Simulation summary

Formula & Symmetry & Theory & Remark & Result & lab value \\
\hline
NaInSe2 & R-3m & hybrid DFT (HSE06) & - & calculated E_gap 1.88 eV & - \\
CeNiC₂ (cerium nickel carbide) & Amm2 & vdW-DF-cx & - & formation energy from the elements -0.28 eV atom⁻¹ & - \\
rock-salt EuSe & Fm3̄m & r²SCAN+D3 & - & local spin moment on Eu 6.83 μB & ordered moment 6.96 μB (NaCl type, for Eu, extrapolated to 0 K) \\
CsSmCdSe₃ (cesium samarium cadmium selenide) & Cmcm & optB86b-vdW & - & a 4.305 Å; cell length b 15.787 Å; c-axis lattice parameter 11.198 Å & a = 4.3, b = 15.779, c = 11.201 Å (153 K, diffraction, on the paper's own axes) \\
ScCl3 & R-3 & rev-vdW-DF2 & - & a 6.349 Å; c-axis lattice parameter 17.624 Å & a = 6.384, c = 17.78 Å (BiI3 type) \\
rock-salt SYb & - & hybrid DFT (HSE06) & - & elastic modulus C33 140 GPa; elastic modulus C44 36.0 GPa; elastic modulus C66 36.0 GPa & - \\
antifluorite Na₂S & - & PBEsol, at 300 K with vibrations, on the crystal relaxed again in that & - & average volume per atom 23.5 Å³/atom & volume 23.39 Å³/atom (diffraction) \\
Ni2Si & Pnma & r²SCAN+D3 & - & a 4.891 Å; cell length b 3.684 Å; c-axis lattice parameter 6.976 Å & a = 7.061, b = 4.992, c = 3.741 Å (orthorhombic Co2Si-type, 300 K, Pbnm setting, powder x-ray diffraction, on the paper's own axes) \\
NdB₆ (neodymium boride) & Pm3̄m & B3LYP & - & formation energy from the elements -0.51 eV atom⁻¹ & formation enthalpy -327 kJ/mol (at 298 K) \\
CoSb₃ skutterudite & - & B3LYP & - & calculated minimum direct energy gap 0.79 eV & band gap 0.23 eV (skutterudite) \\
Mn2Mo3O8 & P63mc & r²SCAN+D4 & - & local spin moment on Mn 4.05 μB; local spin moment on Mo 0.01 μB & ordered moment 4.3 μB (for Mn, 4.2 K, neutron powder diffraction) \\
half-Heusler TiCoSb & F-43m & HSEsol & - & a 5.768 Å & a = 5.872 Å (MgAgAs type (half-Heusler)) \\
BiCuOSe & P4/nmm & optB88-vdW & - & compression modulus 79 GPa & bulk modulus 83 GPa (powder, synchrotron XRD in diamond anvil cell) \\
orthorhombic GeSe & - & revPBE+D3 & D3 may have made this false & formation energy from the elements -0.31 eV atom⁻¹ & formation enthalpy -50.3 kJ/mol (298.15 K) \\
gamma-tungsten oxide (O₄₉W₁₈) & - & DFT (r2SCAN) & - & local spin moment on W 0.00 μB & - \\
LiYF₄ (lithium yttrium fluoride) & I4₁/a & HSEsol & - & compression modulus 89 GPa & bulk modulus 80 GPa (equation-of-state fit to experimental data) \\